Computed values

In$_3$GaN$_3$As (space group Pm, no. 6), Cd atom occupying an In lattice site (next to 3 N), 8.33% Cd
functional: DFT (r2SCAN)
remark: doubtful: the cells may differ in a second way, such as a distortion that only some of them made, so their differences needn't come from the stated change
unit cell dimension a: 6.177 Å
b-axis lattice constant: 3.450 Å
cell parameter along the c axis: 6.403 Å
mean distance between the dopant and its 3 nearest neighbours: 2.246 Å
relative variation of the volume per atom: -0.667 %

WMoGeSi$_3$ (space group P4mm, no. 99)
functional: DFT (PBE)
unit cell dimension a: 3.253 Å
cell parameter along the c axis: 7.986 Å
density: 8.581 g/cc
nearest-neighbor distance averaged over all atoms: 2.617 Å
minimum atomic pair distance r$_{min}$: 2.598 Å

TiMoC (space group I-4m2)
functional: DFT (r2SCAN)
unit cell dimension a: 4.267 Å
cell parameter along the c axis: 8.535 Å
density: 6.662 g/cc
nearest-neighbor distance averaged over all atoms: 2.040 Å
minimum atomic pair distance r$_{min}$: 1.993 Å

rutile vanadium dioxide
functional: DFT (PBEsol)
unit cell dimension a: 4.539 Å
cell parameter along the c axis: 2.807 Å
density: 4.763 g/cc
nearest-neighbor distance averaged over all atoms: 1.907 Å
minimum atomic pair distance r$_{min}$: 1.907 Å
experimental value: a = 4.556, c = 2.86 Å (cell with a = b), density 4.65 g/cm³ (C4 (rutile type))

SbSI (space group Pnma), Cl substituting for S, 1 in 8
functional: PBE+D3(BJ)
unit cell dimension a: 8.459 Å
b-axis lattice constant: 4.070 Å
cell parameter along the c axis: 10.16 Å
mean distance between the dopant and its 3 nearest neighbours: 2.849 Å
relative variation of the volume per atom: 1.150 %

In$_5$AlN$_6$ (space group P3m1, no. 156), Si atom occupying a N lattice site (site 1 of 6), 1 in 18
functional: DFT (r2SCAN)
unit cell dimension a: 3.497 Å
cell parameter along the c axis: 17.30 Å
mean distance between the dopant and its 4 nearest neighbours: 2.475 Å
relative variation of the volume per atom: 3.511 %

Mg$_2$ZnO$_3$ (space group P-3m1, no. 164)
functional: DFT (r2SCAN)
unit cell dimension a: 2.989 Å
cell parameter along the c axis: 7.303 Å

Ge3SSeTe, point defect In_Ge (next to 3 Se) in a sheet, 1 out of 12
functional: rev-vdW-DF2
unit cell dimension a: 3.855 Å
height difference Δz between the highest and lowest atoms: 9.435 Å
mean distance between the dopant and its 3 nearest neighbours: 2.968 Å
areal strain based on area per atom: 0.220 %

Na2MgSiO4 (space group Pc)
functional: DFT (r2SCAN)
unit cell dimension a: 5.236 Å
b-axis lattice constant: 5.482 Å
cell parameter along the c axis: 8.717 Å
density: 2.690 g/cc
nearest-neighbor distance averaged over all atoms: 1.834 Å
conventional unit cell angle β: 126.8 deg
experimental value: a = 5.26 Å (diffraction, on the paper's own axes)

Sn$_2$SiGe$_3$ (space group P3m1, no. 156), Al atom occupying a Sn lattice site (site 2 of 2), 1 in 8
functional: DFT (PBE)
unit cell dimension a: 4.204 Å
cell parameter along the c axis: 10.44 Å
mean distance between the dopant and its 4 nearest neighbours: 2.541 Å
relative variation of the volume per atom: -2.017 %

LaPt$_3$Si (space group Pmm2, no. 25), Ga atom occupying a Si lattice site, 1 in 6
functional: DFT (r2SCAN)
unit cell dimension a: 4.142 Å
b-axis lattice constant: 4.151 Å
cell parameter along the c axis: 5.484 Å
mean distance between the dopant and its 5 nearest neighbours: 2.465 Å
relative variation of the volume per atom: 0.612 %

Ba$_4$Bi$_3$ (space group I-43d, no. 220), Pb atom occupying a Bi lattice site, 1 in 12
functional: DFT (r2SCAN)
unit cell dimension a: 10.68 Å
mean distance between the dopant and its 8 nearest neighbours: 3.812 Å
relative variation of the volume per atom: 0.160 %